HfTa2Al2 (100) surface in P4/mbm, 10.7 Å slab by BLYP -> N(E) within ~0.2 eV of E_F 0.974 states/eV per atom
WAlO4 (010) surface in Cmmm, 10.0 Å slab by HSE -> N(E) within ~0.2 eV of E_F 0.158 states/eV per atom
Hf8Sn (101) surface in I4/mmm, 7.8 Å slab by HISS -> N(E) within ~0.2 eV of E_F 0.943 states/eV per atom
In2AlSb3 in Cmc21, (010) surface, 9.1 Å film by DFT-LDA (remark: doubtful) -> N(E) within ~0.2 eV of E_F 0.418 states/eV per atom
TiCoSn (11-20) surface in P63/mmc, 8.8 Å slab by HSE -> N(E) within ~0.2 eV of E_F 0.589 states/eV per atom
SrZn2 (10-10) surface in P63/mmc, 5.0 Å slab by SOGGA (remark: doubtful) -> N(E) within ~0.2 eV of E_F 0.527 states/eV per atom
Co2Pd3 (10-11) surface in R-3m, 4.6 Å slab by r²SCAN -> N(E) within ~0.2 eV of E_F 1.001 states/eV per atom, spin polarization near the Fermi level -57.34 %, largest on-site spin moment 2.173 μB
YbNi2B2C in I4/mmm, (100) surface, 3.5 Å film by MS0 -> N(E) within ~0.2 eV of E_F 0.400 states/eV per atom
Sc6Rh5Ge (001) surface in Immm, 6.8 Å slab by DFT-LDA (remark: doubtful) -> N(E) within ~0.2 eV of E_F 0.470 states/eV per atom
BaCa2Mg in P4mm by r2SCAN+SOC -> N(E) within ~0.2 eV of E_F 1.075 states/eV per atom, Fermi velocity averaged over the Fermi surface 2.733 10⁵ m/s
CoPt3 in Pmmm by DFT-LDA -> N(E) within ~0.2 eV of E_F 1.334 states/eV per atom, Fermi velocity averaged over the Fermi surface 3.083 10⁵ m/s, spin polarization near the Fermi level -18.81 %, largest on-site spin moment 1.882 μB [lab value: CoPt3 (Pm-3m): ordered moment 1.64 μB (for Co, polarized neutron diffraction)]
Sc4HfN4 (10-11) surface in R-3m, 8.2 Å slab by HSE -> N(E) within ~0.2 eV of E_F 0.231 states/eV per atom
PdCu2Sn4 (10-11) surface in R-3m, 3.7 Å slab by r²SCAN -> N(E) within ~0.2 eV of E_F 0.371 states/eV per atom
ScTiP (100) surface in P4/nmm, 13.0 Å slab by v2-sregTM -> N(E) within ~0.2 eV of E_F 1.056 states/eV per atom
Hf2ZrC3 (100) surface in I4/mmm, 9.8 Å slab by optB88-vdW -> N(E) within ~0.2 eV of E_F 0.320 states/eV per atom
ZnAl in P4/nmm by DFT-LDA (remark: doubtful) -> N(E) within ~0.2 eV of E_F 0.329 states/eV per atom, Fermi velocity averaged over the Fermi surface 10.88 10⁵ m/s
SrNiSiN (100) surface in P4/nmm, 7.5 Å slab by GGA-PBEsol -> N(E) within ~0.2 eV of E_F 0.287 states/eV per atom
VSiTe in P4/nmm, nanosheet, N = 2 layers by DFT-LDA -> N(E) within ~0.2 eV of E_F 0.663 states/eV per atom
Sr3Cu2Ge3 (110) surface in Cmcm, 7.9 Å slab by r²SCAN -> N(E) within ~0.2 eV of E_F 0.734 states/eV per atom
CaPdAuGa2 in P4/nmm, (100) surface, 4.2 Å film by r2SCAN+rVV10 (remark: doubtful) -> N(E) within ~0.2 eV of E_F 0.315 states/eV per atom
MgCo4Ge6 (001) surface in I-42m, 8.6 Å slab by DFT-LDA (remark: doubtful: the average over energy may be far from the value at the Fermi level itself, and can even change the other way) -> N(E) within ~0.2 eV of E_F 0.403 states/eV per atom
K2TiF5 in Immm by GGA-PBEsol -> N(E) within ~0.2 eV of E_F 0.327 states/eV per atom, spin polarization near the Fermi level 100 %, arithmetic mean of the Voigt and Reuss shear moduli 18.25 GPa, VRH-averaged elastic modulus E 47.52 GPa, largest on-site spin moment 0.760 μB, ν_VRH 0.302
MoNiP (001) surface in Pnma, 10.4 Å slab by HSE -> N(E) within ~0.2 eV of E_F 0.390 states/eV per atom
CaNbRh2, thin film exposing the (110) face, around 9 Å in thickness, indices relative to the ordered structure's axes, outermost Ca exchanged for Li by GGA-PBEsol -> N(E) within ~0.2 eV of E_F 0.979 states/eV per atom